Q: What does PBEsol with the coupling to phonons give for YSbTe [P4/nmm, tetragonal]?
A: The Sommerfeld coefficient is 3.46 mJ/(mol K²).

Task: estimate the HSE06 result for ordered BiI0.75Br0.25 [Cm, monoclinic].
Answer: calculated minimum direct band gap 1.18 eV

Task: estimate the r2SCAN result for VAs2 [C2/m, monoclinic].
Answer: highest Γ-point phonon frequency without LO–TO splitting 343 cm-1, lowest optical phonon frequency 133 cm-1 and RMS phonon frequency 217 cm-1

Task: estimate the r2SCAN+rVV10 result for InTaOF4 [P-1, triclinic].
Answer: calculated energy band gap 2.35 eV

Task: estimate the r2SCAN result for K3SbS4 [I-43m, cubic] (remark: without LO-TO splitting).
Answer: highest optical phonon frequency at Γ 357 cm-1
When K3SbS4 (Cmc21) is measured, the highest zone-centre phonon is 390 cm⁻¹ (powder, Raman).

Task: estimate the crystal optics for second-harmonic generation (r2SCAN's bands, shifted to HSE06's gap) result for CaSiN2 [I-42d, tetragonal] (wavelength: 1064).
Answer: 1064 nm birefringence 0.031 and min. phase-matched λ_2ω 690 nm

Task: estimate the r2SCAN result for LiMgBO3 [C2/c, monoclinic].
Answer: cell volume per atom 9.4 Å³/atom

Q: What does r2SCAN+rVV10 give for Ba2As3P4Br [P2_1/m, monoclinic]?
A: The formation enthalpy is -0.89 eV/atom.

Task: estimate the r2SCAN result for ScMgB [P-3m1, trigonal].
Answer: bulk resistivity at room temperature 18.7 μΩ-cm

Task: estimate the r2SCAN+rVV10 result for PbMgSi2Se6 [Fdd2].
Answer: volumetric mass density 4.68 g cm⁻³, signed distance to the hull of all other phases (positive above) 77 meV atom⁻¹ and cohesive energy 3.74 eV/atom

Task: estimate the r2SCAN+rVV10 result for PdSbAs [P2_13, cubic].
Answer: cell volume per atom 20.4 Å³/atom

Q: What does r2SCAN give for CuGePSe [R3m]?
A: The formation enthalpy is -0.20 eV/atom.